DFT results

When Ni2SiO4 (Pnma) is measured, the volume is 10.10 Å³/atom (298 K, diffraction). At the HSE06 hybrid DFT level, nickel orthosilicate (Pnma, #62) shows a volume of 10.1 Å³/atom. At the r2SCAN+rVV10 level, MgHg₂S₃ (Imm2, #44) shows an energy of formation of -0.67 eV/atom. According to r2SCAN+rVV10, the (001) surface of Li4Ge5O12 (P-1) (remark: about 1.5 eV less on a face of like energy) has a semilocal electron affinity of 4.03 eV and a semilocal ionisation energy of 7.92 eV. According to r2SCAN meta-GGA, a (210)-oriented surface of Ni₇Si₁₆As (Fm3̄m, #225) (no spin) has a surface energy of 0.95 J/m2. According to r2SCAN meta-GGA, ScFe₂ (Fd3̄m, #227) has an energy of formation of -0.16 eV/atom. At the r2SCAN meta-GGA level, YFe3 (P63/mmc) shows a density of 6.74 g/cm³, an energy above competing phases of 28 meV/atom, a cohesive energy of 4.52 eV/atom and a states at Fermi level of 0.53 per eV per atom. At the r2SCAN meta-GGA level, Ag₈Zn₄In (C2/m, #12) shows a bulk modulus of 98 GPa. According to r2SCAN meta-GGA, a (010)-oriented surface of Bi₇Ta₃O₁₈ (C2/m, #12) has a surface energy of 0.74 J/m2. At the r2SCAN meta-GGA level, a (001)-oriented surface of Ta₂NbSe₂S₄ (Cm, #8) shows an adsorption energy of Cl by r2SCAN of 0.76 eV. According to DFT (PBEsol), C49 hafnium disilicide has a shear modulus of 102 GPa and a Young's modulus of 247 GPa. According to r2SCAN+rVV10, SnSbTe₃ (R3̄, #148) has a volume of 34.8 Å³/atom. According to DFT (PBEsol), Sr₃Cu₈Sn₄ (P6₃mc, #186) has a density of 7.25 g/cm³, an energy above competing phases of 33 meV/atom and a states at Fermi level of 0.39 per eV per atom. According to r2SCANh, GaSi3C3N (Pm) has a calculated band gap of 3.66 eV. According to r2SCAN+rVV10, SbAsS₃ (Pnma, #62) has an energy of formation of -0.21 eV/atom. According to r2SCAN meta-GGA, a (0001)-oriented surface of Ba₂CuCd (P6₃/mmc, #194) has an adsorption energy of whole N2 in r2SCAN of -0.48 eV. According to r2SCAN meta-GGA, La6Sn3O2 (Cmmm) has a density of 6.03 g/cm³, an energy above competing phases of 153 meV/atom, a cohesive energy of 5.13 eV/atom and a states at Fermi level of 0.54 per eV per atom. At the r2SCAN meta-GGA level, Fe₃Al₂ (Fdd2, #43) shows a volume of 12.7 Å³/atom. At the HSE06 hybrid DFT level, Cs₂BiSb₂ (Fmmm, #69) shows a calculated band gap of 0.44 eV. In experiments on MgNiGe (Pnma), the volume is 15.25 Å³/atom (293 K, diffraction). According to OFR2, MgNiGe (Pnma, #62) has a volume of 14.7 Å³/atom. According to r2SCAN+rVV10, V₂Mo₂O₁₁ (R3̄m, #166) has a density of 3.80 g/cm³, an energy above competing phases of 117 meV/atom and a cohesive energy of 5.72 eV/atom. According to r2SCAN meta-GGA, Ca₃Ni₄Si₄ (Immm, #71) has a net moment of 0.00 μB/atom. At the r2SCANh level, YInTe₂ (R3̄m, #166) shows a calculated least direct gap of 1.49 eV, a calculated band gap with spin-orbit coupling of 0.55 eV, a density of 5.57 g/cm³ and an energy above competing phases of 26 meV/atom. At the r2SCAN+rVV10 level, a (110)-oriented surface of Cd₃BeTe₄ (I4̄2m, #121) (against: water) shows a semilocal ionisation energy of 5.46 eV and a semilocal electron affinity of 3.65 eV. At the r2SCAN meta-GGA level, the oxygen interstitial (Oᵢ) in MAX-phase Zr₂GaC shows a volume that one added O atom takes up of 6.3 Å³ and a change of the cell's net moment with one O atom added of 0.00 μB.